Simulation summary

hcp elemental tantalum
functional: revTPSS
cell volume per atom: 18.2 Å³ per atom
experiment: Ta (P-421m): volume 18.41 Å³/atom (diffraction)

BiAlH6 (Fm-3m)
functional: DFT (LDA)
cell volume per atom: 13.9 Å³ per atom

ZrSnO4 (Pmmm)
functional: DFT (r2SCAN)
cell volume per atom: 12.5 Å³ per atom

UPt2In (I4/mmm), biaxial ε_∥ = +3%, (001) plane
functional: DFT-PBEsol
cell volume per atom: 19.6 Å³ per atom

CuMoSe4 (P1), ordering with P1 symmetry, 50% of pairs unlike
functional: DFT-PBEsol
cell volume per atom: 19.3 Å³ per atom

Cs2K2Zn4Sb3P (Cm), +1.6% axial strain in the [001] direction
functional: DFT-PBEsol
cell volume per atom: 31.4 Å³ per atom

RbBiH6 (Pmmm), P = 2.5 GPa
functional: r2SCAN+D3(BJ)
cell volume per atom: 14.3 Å³ per atom

SrIrRhO6 (P-31m)
functional: SevenNet-l3i5 (machine-learned potential)
cell volume per atom: 14.2 Å³ per atom

PtCo3Ge2 (P-6m2)
functional: PET-OMat-S (machine-learned potential)
cell volume per atom: 12.9 Å³ per atom

VTeS (P2/m), in the ferromagnetic phase
functional: HSE06+D3(BJ)
cell volume per atom: 19.9 Å³ per atom

iron trigallide (P4_2/mnm)
functional: DFT-PBEsol
cell volume per atom: 15.4 Å³ per atom
experiment: volume 16.12 Å³/atom (diffraction)

W2SnS6 (P3m1), biaxial ε_∥ = -3%, (0001) plane
functional: r2SCAN+D3(BJ)
cell volume per atom: 18.5 Å³ per atom